| Formula | Symmetry | Case | Theory | Remark | Result | experiment |
|---|---|---|---|---|---|---|
| Cu₂NiSn | F-43m | - | PBE | - | cell length a 6.073 Å; mass density 9.032 g cm⁻³; mean nearest-neighbor separation 2.630 Å | - |
| MnNi₂Ge₂ | Cmcm | -1% biaxial strain in the (100) plane | LDA | doubtful | cell length a 3.998 Å; b-axis length 6.604 Å; unit-cell parameter c 9.520 Å; mass density 8.392 g cm⁻³; mean nearest-neighbor separation 2.302 Å; minimum distance from Mn to its nearest neighbors 2.524 Å | - |
| SmCoGe | Pnma | - | PBE | - | cell length a 7.187 Å; b-axis length 4.351 Å; unit-cell parameter c 6.975 Å | - |
| CoCu3 | Cmme | - | PBEsol | - | cell length a 2.670 Å; b-axis length 4.078 Å; unit-cell parameter c 16.42 Å; mass density 9.270 g cm⁻³; mean nearest-neighbor separation 2.415 Å | - |
| MnCoB₄ | Pmm2 | +2.4% biaxial strain in the (001) plane | PBEsol | - | cell length a 2.877 Å; b-axis length 4.441 Å; unit-cell parameter c 3.716 Å; mass density 5.495 g cm⁻³; mean nearest-neighbor separation 1.890 Å; minimum distance from Mn to its nearest neighbors 2.028 Å | - |
| Pb5C4Ge | R3m | - | LDA | - | cell length a 3.795 Å; unit-cell parameter c 48.61 Å; mass density 9.503 g cm⁻³; mean nearest-neighbor separation 2.313 Å; minimum distance from C to its nearest neighbors 2.246 Å; d_max from C to its first coordination shell 2.316 Å | - |
| GdNi4Si2 | P42/mnm | - | PBE+U | - | cell length a 7.241 Å; unit-cell parameter c 3.641 Å | - |
| TaAs (tantalum monoarsenide) | I4₁md | +1% biaxial strain in the (001) plane | PBEsol | - | cell length a 3.467 Å; unit-cell parameter c 11.48 Å; mass density 12.32 g cm⁻³; mean nearest-neighbor separation 2.602 Å; minimum distance from As to its nearest neighbors 2.602 Å; d_max from As to its first coordination shell 2.622 Å | unstrained TaAs (body-centred tetragonal NbAs type, I41md): a = 3.435, c = 11.641 Å (literature crystal structure determination) |
| TaWSe₄ | Pmmn | - | PBE+D3(BJ) | - | cell length a 3.353 Å; b-axis length 12.66 Å; unit-cell parameter c 5.810 Å; mass density 9.164 g cm⁻³; mean nearest-neighbor separation 2.552 Å; minimum distance from Se to its nearest neighbors 2.545 Å | W0.50Ta0.50Se2 (alloy, CdCl2 type, R-3m): density 8.999 g/cm³ (powder, X-ray density) |
| NaLiH2 | P4/mmm | -2% biaxial strain in the (001) plane | PBEsol | - | cell length a 3.094 Å; unit-cell parameter c 4.486 Å; mass density 1.236 g cm⁻³; mean nearest-neighbor separation 2.188 Å; minimum distance from H to its nearest neighbors 2.188 Å; d_max from H to its first coordination shell 2.243 Å | - |
| Ba₂MnNiO₆ | P4/mmm | -1% uniaxial strain along [110] | PBE | - | cell length a 3.907 Å; unit-cell parameter c 8.132 Å; mass density 6.478 g cm⁻³; mean nearest-neighbor separation 2.100 Å; minimum distance from O to its nearest neighbors 1.908 Å; d_max from O to its first coordination shell 1.954 Å | - |
| RhNi₂Au₂B₂ | Pbam | - | PBE | - | cell length a 7.142 Å; b-axis length 8.453 Å; unit-cell parameter c 2.873 Å | - |
| ordered NiGe₀.₅Si₀.₅ | Pmc2₁ | -1% biaxial strain in the (100) plane | PBE | - | cell length a 3.489 Å; b-axis length 5.678 Å; unit-cell parameter c 5.202 Å; mass density 7.029 g cm⁻³; mean nearest-neighbor separation 2.313 Å; minimum distance from Si to its nearest neighbors 2.286 Å | - |
| defect chalcopyrite zinc selenogallate | - | +3% biaxial strain in the (001) plane | PBE | - | cell length a 5.799 Å; unit-cell parameter c 10.75 Å; mass density 4.784 g cm⁻³; mean nearest-neighbor separation 2.468 Å; minimum distance from Zn to its nearest neighbors 2.524 Å; d_max from Zn to its first coordination shell 2.524 Å | unstrained ZnGa2Se4 (defect chalcopyrite, I-4): density 5.21 g/cm³ (structure assignment uncertain); unstrained ZnGa2Se4 (thiogallate, I-4): a = 5.496, c = 10.99 Å |
| LaYTa₂O₈ | P2 | -1% biaxial strain in the (010) plane | PBEsol | - | cell length a 5.146 Å; b-axis length 5.612 Å; unit-cell parameter c 5.325 Å; mass density 7.806 g cm⁻³; mean nearest-neighbor separation 1.986 Å; minimum distance from Ta to its nearest neighbors 1.871 Å | - |
| SiC (carborundum) | P3m1 | - | PBE | - | cell length a 3.094 Å; unit-cell parameter c 12.66 Å; mass density 3.171 g cm⁻³; mean nearest-neighbor separation 1.895 Å | SiC (hexagonal, P63mc): density 3.21 g/cm³ (293 K) |
| CrSSe | P3m1 | +1% biaxial strain in the (0001) plane | rev-vdW-DF2 | - | cell length a 3.425 Å; unit-cell parameter c 21.79 Å; mass density 4.892 g cm⁻³; mean nearest-neighbor separation 2.401 Å; minimum distance from Cr to its nearest neighbors 2.327 Å; d_max from Cr to its first coordination shell 2.508 Å | - |
| Fe4PbGe6 | I-42m | - | PBE | - | cell length a 6.197 Å; unit-cell parameter c 9.088 Å | - |
| Cu₂InScO₄ | P-3m1 | +0.75% biaxial strain in the (11-20) plane | PBE | - | cell length a 3.315 Å; unit-cell parameter c 11.67 Å; mass density 5.282 g cm⁻³; mean nearest-neighbor separation 1.936 Å; minimum distance from Cu to its nearest neighbors 1.848 Å; d_max from Cu to its first coordination shell 1.868 Å | - |
| In3GaAlSb5 | Cm | +0.5% uniaxial strain along [100] | PBE | - | cell length a 15.25 Å; b-axis length 4.568 Å; unit-cell parameter c 11.21 Å; mass density 5.140 g cm⁻³; mean nearest-neighbor separation 2.752 Å; minimum distance from Ga to its nearest neighbors 2.704 Å | - |
| Co₂PtNiSi₄ | Pm | at 4.5 GPa | PBEsol | - | cell length a 5.156 Å; b-axis length 3.287 Å; unit-cell parameter c 5.760 Å; mass density 8.233 g cm⁻³; mean nearest-neighbor separation 2.275 Å; minimum distance from Si to its nearest neighbors 2.213 Å | - |
| TiTaNbMo3 | Cmm2 | - | r2SCAN | - | cell length a 3.217 Å; b-axis length 4.621 Å; unit-cell parameter c 13.27 Å; mass density 10.26 g cm⁻³; mean nearest-neighbor separation 2.723 Å; minimum distance from Ta to its nearest neighbors 2.746 Å | - |
| In₂AlAs₃ | I-4m2 | - | PBEsol | - | cell length a 4.210 Å; unit-cell parameter c 17.82 Å; mass density 5.064 g cm⁻³; mean nearest-neighbor separation 2.553 Å | - |
| GdMn4B4 | P42/nmc | - | PBE+U | - | cell length a 5.102 Å; unit-cell parameter c 7.181 Å | - |
| HfSiO4 | P-6m2 | -3% biaxial strain in the (0001) plane | PBEsol | - | cell length a 5.636 Å; unit-cell parameter c 9.756 Å; mass density 3.348 g cm⁻³; mean nearest-neighbor separation 1.688 Å; minimum distance from Hf to its nearest neighbors 1.902 Å; d_max from Hf to its first coordination shell 1.944 Å | unstrained HfSiO4 (hafnon, zircon type, I41/amd): density 7 g/cm³ |
| Ag₂CrNiO₄ | C2/c | - | PBE+U | - | cell length a 12.81 Å; b-axis length 6.083 Å; unit-cell parameter c 5.249 Å; lattice parameter β (conventional cell) 106.0 degrees | - |
| ScAlO₃ (scandium orthoaluminate) | R3c | - | PBEsol | - | cell length a 5.070 Å; unit-cell parameter c 13.14 Å; mass density 4.085 g cm⁻³; mean nearest-neighbor separation 1.913 Å | ScAlO3 (perovskite, Pnma): density 4.28 g/cm³ |
| Ga₂AlP₃ | Cmc2₁ | +0.8% biaxial strain in the (100) plane | PBEsol | - | cell length a 3.825 Å; b-axis length 20.11 Å; unit-cell parameter c 6.376 Å; mass density 3.512 g cm⁻³; mean nearest-neighbor separation 2.362 Å; minimum distance from Ga to its nearest neighbors 2.359 Å | - |
| TiMoSi₂ | Pmm2 | - | r2SCAN | - | cell length a 3.119 Å; b-axis length 4.002 Å; unit-cell parameter c 4.650 Å; mass density 5.721 g cm⁻³; mean nearest-neighbor separation 2.611 Å | - |
| SiPbN₂F₂ | Cmmm | at 2.5 GPa | PBEsol | - | cell length a 6.227 Å; b-axis length 7.448 Å; unit-cell parameter c 2.975 Å; mass density 7.251 g cm⁻³; mean nearest-neighbor separation 1.889 Å; minimum distance from Pb to its nearest neighbors 2.013 Å | - |
| Na₂SrV₄O₁₂ | P4/nbm | - | PBEsol | - | cell length a 10.55 Å; unit-cell parameter c 4.994 Å; mass density 3.162 g cm⁻³; mean nearest-neighbor separation 1.808 Å; minimum distance from V to its nearest neighbors 1.651 Å; d_max from V to its first coordination shell 1.796 Å | a = 10.634, c = 4.962 Å (diffraction) |
| LiMg₆MnO₈ | P4/mmm | - | PBEsol | - | cell length a 4.196 Å; unit-cell parameter c 8.399 Å; mass density 3.769 g cm⁻³; mean nearest-neighbor separation 2.024 Å; minimum distance from Li to its nearest neighbors 2.098 Å; d_max from Li to its first coordination shell 2.291 Å | - |